First-principles data

With r2SCAN + SOC, we obtain for electrons in the conduction band of tetradymite-type Bi₂TeSe₂ (remark: The undoped crystal's own electrons and holes change the coefficient by 10 μV/K or more up to 10¹⁸ per cm³ at 300 K, up to 10¹⁹ at 600 K and up to 10²⁰ at 900 K, and the second set's often at heavier doping and lower temperature too. Those values hang on the gap, and on giving electrons and holes the same relaxation time. r2SCAN usually makes a gap too narrow. HSE06 gives these bands a gap of 0.19 eV) a thermoelectric power at 900 K and a carrier density of 1e+18 cm⁻³ of -24 μV/K and a thermoelectric power at 900 K and a carrier density of 1e+19 cm⁻³ of -53 μV/K. Calculations on an Y vacancy (VY) in double perovskite Sr₂YTaO₆ with r2SCAN with HSE06 band edges yield a spectral width of the emission at T = 300 K (e⁻ capture, initial q = -2) of 0.74 eV. With r2SCAN, we obtain for tetragonal Mg₂Ir₂Si (P4/mbm) an EFG tensor eigenvalue V_zz for Ir of -10.7 ×10²¹ V/m² and a (V_xx − V_yy)/V_zz at the Ir site of 0.11. With r2SCAN, we obtain for interstitial Ag (Agᵢ) in a-In₄₀O₆₀ (mean over sites) (remark: the same calculation in HSE06 failed its lab check; a learned potential made the glass) an E(2+/+) - E_VBM of 0.23 eV. With G₀W₀@r2SCAN, we obtain for mixed-valence perovskite CsAuBr₃ (on the r2SCAN+rVV10 structure) a calculated band gap of 0.90 eV. Experiment gives CsAuBr3 (I4/mmm) a band gap of 1.6 eV (optical measurement). With r2SCAN, we obtain for orthorhombic YRh₂P (Cmcm) a bandwidth of hyperbolic dispersion of 0.00 eV. With r2SCAN shifted to the HSE06 gap, we obtain for monoclinic Ba₇Ir₆O₁₉ (C2/m) an absorption coefficient at 589 nm from direct transitions of 35 per μm. With r2SCAN+rVV10, we obtain for a film of cubic BAs (111)B on rhombohedral RbHoS₂ (0001) an interface dipole Δ of 3.92 eV.